Calculated properties

At the DFT-r2SCAN level, CsLaP4O12 in P21 shows a unit-cell edge length a of 7.273 angstrom, a unit-cell edge length b of 9.354 angstrom, a cell parameter along the c axis of 8.898 angstrom and an angle β between lattice vectors a and c of 99.42 degrees.
According to DFT-PBE, rock-salt EuS (remark: the same as without the splitting, since it is a metal in PBE) has a highest phonon frequency as q → 0 including the nonanalytic term of 196 1/cm. In experiments on it, the zone-centre LO phonon is 278 cm⁻¹ (cubic, 2 K, IR measurement).
At the revTPSS level, SrIn2O4 in No. 62 shows a computed electronic band gap of 1.98 eV. When it is measured, the band gap is 3.67 eV (orthorhombic, powder, diffuse reflectance).
At the PBE0 level, Cu2MnIn in No. 225 shows a spin moment of manganese of 4.29 μ_B.
According to RPBE, hcp Tb in P63/mmc has a B_0 of 36 GPa. As measured, Tb (P63/mmc) has a bulk modulus of 39 GPa (polycrystal, 298 K).
At the DFT-HSE06 level, ErVO4 in I41/amd shows a volume per atom of 12.9 Å³ per atom. In the lab, it shows a volume of 13.17 Å³/atom (diffraction).
According to HSEsol, CaIrO3 in No. 63 has a spin moment of iridium of 0.46 μ_B.
At the r²SCAN+D3 level, CsTmCdTe3 in Cmcm shows a volume per atom of 36.5 Å³ per atom. Experimentally, it has a volume of 36.54 Å³/atom (293 K, diffraction).